First-principles data

As measured, VZn2BiO6 (P-1) has a band gap of 2.4 eV (powder, diffuse reflectance). At the HSE level, VZn2BiO6 (#2) shows a calculated E_g of 4.05 eV.

According to HSE, ullmannite-type IrSbS has a calculated E_g of 2.20 eV.

According to HSE06 with spin-orbit coupling, CuInSi2As4 (I-4) has a calculated E_g of 1.31 eV.

At the r²SCAN level, Ni2Si3P5 (Imm2) shows a calculated E_g of 0.00 eV.

According to HSE, Au3KRb2As2 (#166) has a calculated E_g of 1.67 eV.

As measured, Te (trigonal) has a band gap of 0.33 eV (300 K, direct). At the r2SCAN+rVV10 level, tellurium (Te) (#221) shows a calculated E_g of 0.00 eV.

At the an optimally tuned hybrid with spin-orbit coupling level, AuRbH2 (#194) shows a calculated E_g of 5.76 eV.

In experiments on GaInS3 (P61), the band gap is 2.73 eV (imaging spectroscopic ellipsometry). According to G0W0 with spin-orbit coupling, GaInS3 (#164) has a calculated E_g of 1.96 eV.

According to r²SCAN, rubidium hexafluoridobromate(V) (RbBrF6) (#166) has a calculated E_g of 4.18 eV.

According to r2SCAN+rVV10, Tl2NaF3 (#139) has a calculated E_g of 3.19 eV.

At the HSE level, thallium monofluoride-I (#129) shows a calculated E_g of 3.83 eV.

According to r2SCAN+rVV10, zinc phosphorus triselenide (Zn2P2Se6) (#148) has a calculated E_g of 1.67 eV.